{"formula": "OsO4", "sg": "C2/c", "xc": "r2SCAN+D3", "length of lattice vector a [Å]": 9.250, "lattice parameter b [Å]": 4.384, "c-axis length [Å]": 8.419, "β [deg]": 116.58}
{"formula": "skutterudite IrAs3", "xc": "SCAN", "isotropic shear modulus [GPa]": 99.8, "isotropic Young's modulus [GPa]": 245, "aggregate Poisson's ratio": 0.228, "C11 [GPa]": 295, "C12 [GPa]": 77.4, "C13 [GPa]": 77.4}
{"formula": "H-phase Ti2CS", "experimental value": "volume 12.49 Å³/atom (diffraction)", "xc": "BLYP", "volume [Å^3/atom]": 13.1}
{"formula": "HoPt3 intermetallic", "sg": "#221", "experimental value": "volume 16.71 Å³/atom (diffraction)", "xc": "PBE", "volume [Å^3/atom]": 17.3}
{"formula": "alpha-Sb5O7I", "case": "on the r2SCAN+rVV10 structure", "experimental value": "optical gap 3.3 eV (2MC, single crystal, 298 K, optical absorption edge)", "xc": "HSE06", "calculated bandgap [eV]": 3.55}
{"formula": "Ni3Si (nickel silicide)", "sg": "#221", "xc": "HSEsol", "magnetic moment per atom [Bohr magnetons per atom]": 0.03}
{"formula": "ZnBr2 (zinc bromide)", "sg": "#142", "experimental value": "formation enthalpy -328.7 kJ/mol (298 K)", "xc": "vdW-DF2", "heat of formation [eV atom⁻¹]": -0.93}
{"formula": "BiO4I", "sg": "#29", "experimental value": "a = 5.658, b = 11.039, c = 5.748 Å (296 K, diffraction, on the paper's own axes)", "xc": "r2SCAN+rVV10", "length of lattice vector a [Å]": 5.621, "lattice parameter b [Å]": 11.016, "c-axis length [Å]": 5.702}
{"formula": "Zr5Sn3", "sg": "P63/mcm", "experimental value": "formation enthalpy -570 kJ/mol, or -0.738 eV per atom", "xc": "vdW-DF-cx", "heat of formation [eV atom⁻¹]": -0.62}
{"formula": "MAX-phase V2GeC", "xc": "PBE", "volume [Å^3/atom]": 11.9}
{"formula": "LiBa4Ga5Se12 (lithium barium gallium selenide)", "sg": "#114", "xc": "PBE", "heat of formation [eV atom⁻¹]": -1.23}
{"formula": "1T-SnS2", "case": "on the r2SCAN+rVV10 structure", "experimental value": "band gap 2.2 eV (CdI2 type, berndtite)", "xc": "r2SCAN0", "calculated bandgap [eV]": 3.21}